Within r2SCAN, Ti2Al4C5 in R-3m is found to have an energy cost of the most favourable interchange of two atoms of different species of 1.80 eV.
CaCo2Si2 in I4/mmm was studied in r2SCAN, where its average vacancy-set energy equals 2.41 eV.
Within r2SCAN, Hf9Hg5C8 in C2/m is found to have an elongation ratio of the Wulff shape of 1.08, a degree of flatness of the equilibrium particle shape of 4.63, a percentage of total facet area from the dominant form in the equilibrium morphology of 72 % and a ⟨γ⟩_Wulff of 0.96 J/m².
Cu₃ZnGa₂Si₅AsP₁₂ in P1, no. 1 was studied in r2SCAN, where its energy relative to competing phases equals 32 meV atom⁻¹.
Ti₇O₆N₂ in Fm3̄m, no. 225 was studied in r2SCAN, where its density ρ equals 5.18 g/cm^3, its energy relative to competing phases equals 76 meV atom⁻¹, its cohesive energy of the solid equals 6.58 eV atom⁻¹ and its density of states at the Fermi level equals 0.48 per eV per atom.
Within r2SCAN, SmTa₂₆C₂₇ in P3̄m1, no. 164 is found to have a r2SCAN full-QHA average linear CTE at room temperature of 6.8 10⁻⁶/K and a degree of cancellation of the positive thermal expansivity contribution by negative-γ phonon modes at room temperature (r2SCAN meta-GGA) of 0.00 %.
LaRu₂SiC in Cmcm, no. 63 was studied in r2SCAN, where its bulk modulus B0 equals 176 GPa.
CsGaS2-mC16 in C2/c was studied in r2SCAN+rVV10, where its volume per atom equals 30 A^3/atom. In the lab, it shows a volume of 30.83 Å³/atom (diffraction).
Hg₂Zr₈N₇ in P3̄m1, no. 164 was studied in r2SCAN, where its density ρ equals 8.69 g/cm^3, its energy relative to competing phases equals 15 meV atom⁻¹, its cohesive energy of the solid equals 6.34 eV atom⁻¹ and its density of states at the Fermi level equals 0.31 per eV per atom.
Within r2SCAN, the (011) face of In₃GaSe₃ in Pnnm, no. 58 is found to have a specific surface energy of 0.3 J/m².
Within an optimally tuned hybrid (PBE-based), Ba₇Sr₆Hg(O₂)₁₄ in P1̄, no. 2 is found to have a tuned short-range Hartree–Fock exchange fraction of 36.4 % and a spread of the Wannier function used for tuning of 1.97 Å².
Within r2SCAN, the (11-26) surface of Sr4Ti3GeO12 in R-3m is found to have a VBM depth below vacuum of 6.0 eV.
Within phonons at Γ and the response to a field (r2SCAN+rVV10), spinel ZnSc₂Se₄ (temperature: 300, carriers: electrons, doping: 19) is found to have a static dielectric constant εs (AMSET input) of 16.3 and an effective polar phonon frequency in energy units of 33 meV.
CoSn₂Ge in Cmce, no. 64 was studied in r2SCAN, where its magnetization M equals 0.0 Bohr magnetons per atom.
Within r2SCAN+rVV10, Mg4AsTe2I in I-42m is found to have a density ρ of 3.56 g/cm^3 and a cohesive energy of the solid of 3.01 eV atom⁻¹.
Cu2Si3O7 in P21/m was studied in r2SCAN+U+rVV10, where its density ρ equals 3.13 g/cm^3 and its energy relative to competing phases equals 71 meV atom⁻¹.
Zr3(CN2)N3 in Pmmm was studied in r2SCAN, where its ΔEf equals -1.3 eV atom⁻¹.
Within r2SCAN, the (101) face of cobalt monoboride (CoB) in Cmcm, no. 63 is found to have a specific surface energy of 2.2 J/m².
The (310) surface of Na3PbNb4O12 in Im-3 was studied in r2SCAN, where its specific surface energy equals 1.2 J/m².
The (310) face of Fe₇Ga₃ in C2/m, no. 12 was studied in r2SCAN, where its E_vac − EF equals 4.5 eV.
Sc₃Ge₆SbTe₁₂ in P1̄, no. 2 was studied in a fit to the RPA's screening (on r2SCAN's bands), where its screening wavenumber equals 1.19 Å⁻¹.
Within the study of adsorption in the RPA (on RPBE's orbitals and structures), the (101) surface of Ni3GaGe4Si in Imm2 (sites: 2) is found to have a random-phase approximation (RPA) energy of atop-bound H minus that at its lowest-energy alternative site of -0.21 eV and a RPA site-preference energy of CO (top minus best other site) of -0.27 eV.
Within r2SCAN, ZnWN₂ in P6₃/mmc, no. 194 is found to have an energy cost of the most favourable interchange of two atoms of different species of 6.43 eV.
Lu₂Sc₃O₇ in Cm, no. 8 was studied in r2SCAN, where its density ρ equals 7.11 g/cm^3, its cohesive energy of the solid equals 7.05 eV atom⁻¹ and its density of states at the Fermi level equals 0.117 per eV per atom.